{"formula": "As1 Be1 Cs2 P1 Rb2", "sg": "R3m, no. 160", "xc": "GGA-PBEsol", "remark": "without LO-TO splitting", "highest Γ-point phonon frequency [cm-1]": 814}
{"formula": "Au7 Ge1", "sg": "Fm-3m, no. 225", "xc": "r²SCAN", "remark": "without LO-TO splitting", "highest Γ-point phonon frequency [cm-1]": 142}
{"formula": "Cu2ZnCl4", "sg": "P-42m", "xc": "HSE", "remark": "without LO-TO splitting", "highest Γ-point phonon frequency [cm-1]": 277}
{"formula": "ordered SnCdS0.5TeSe0.5", "sg": "Pm, no. 6", "case": "constrained to the Sn2Ge2STe2Se lattice", "xc": "rVV10", "remark": "without LO-TO splitting", "highest Γ-point phonon frequency [cm-1]": 187}
{"formula": "Ni4SiGe", "sg": "Imma", "xc": "r²SCAN", "remark": "without LO-TO splitting", "highest Γ-point phonon frequency [cm-1]": 439}
{"formula": "In1 Ni1 Pd1", "sg": "P4/nmm, no. 129", "case": "constrained to the PdNiGe lattice", "xc": "r²SCAN", "remark": "without LO-TO splitting", "highest Γ-point phonon frequency [cm-1]": 297}
{"formula": "CdGa2Se4 (cadmium gallium selenide)", "sg": "P-42m, no. 111", "case": "constrained to the MgGa2Se4 lattice", "xc": "HSE", "remark": "without LO-TO splitting", "highest Γ-point phonon frequency [cm-1]": 275, "observed": "unstrained CdGa2Se4 (I-4): highest zone-centre phonon = 257 cm⁻¹ (single crystal, room-temperature Raman)"}
{"formula": "Al1 Nb1 W2", "sg": "P42/mmc, no. 131", "xc": "GGA-PBEsol", "remark": "without LO-TO splitting", "highest Γ-point phonon frequency [cm-1]": 346}
{"formula": "C3 Nb1 Si1 Ta1", "sg": "P3m1, no. 156", "case": "constrained to the TaCrSiC3 lattice", "xc": "PET-OMat-S (machine-learned potential)", "remark": "without LO-TO splitting", "highest Γ-point phonon frequency [cm-1]": 825}
{"formula": "ordered CdSe0.25Te0.75", "sg": "P4/mmm, no. 123", "xc": "HISS", "remark": "without LO-TO splitting", "highest Γ-point phonon frequency [cm-1]": 144}
{"formula": "Ir1 Mo1", "sg": "P4/mmm, no. 123", "xc": "PET-MAD-S 1.6 (machine-learned potential)", "remark": "without LO-TO splitting", "highest Γ-point phonon frequency [cm-1]": 162}
{"formula": "Ba2 Lu1 O6 P1", "sg": "Fm-3m, no. 225", "xc": "PET-OMat-S (machine-learned potential)", "remark": "without LO-TO splitting", "highest Γ-point phonon frequency [cm-1]": 716}
{"formula": "CuC2N3 (copper(I) dicyanamide)", "sg": "Cmcm, no. 63", "xc": "r2SCAN+D3(BJ)", "remark": "without LO-TO splitting", "highest Γ-point phonon frequency [cm-1]": 2404, "observed": "highest zone-centre phonon = 2294 cm⁻¹ (powder, Raman and infrared spectroscopy)"}
{"formula": "Ag1 F6 Rb1 Ti1", "sg": "P312, no. 149", "xc": "r²SCAN", "remark": "without LO-TO splitting", "highest Γ-point phonon frequency [cm-1]": 590}
{"formula": "chalcopyrite CuAlS2", "sg": "I-42d", "case": "+1.5% biaxial strain in the (110) plane", "xc": "PET-OMAD-S (machine-learned potential)", "remark": "without LO-TO splitting", "highest Γ-point phonon frequency [cm-1]": 421, "observed": "unstrained CuAlS2 (I-42d): highest zone-centre phonon = 446 cm⁻¹ (single crystal, 300 K, Raman scattering)"}
{"formula": "Cd2 Ga1 Li1 S4", "sg": "I-42m, no. 121", "xc": "GGA-PBEsol", "remark": "without LO-TO splitting", "highest Γ-point phonon frequency [cm-1]": 347}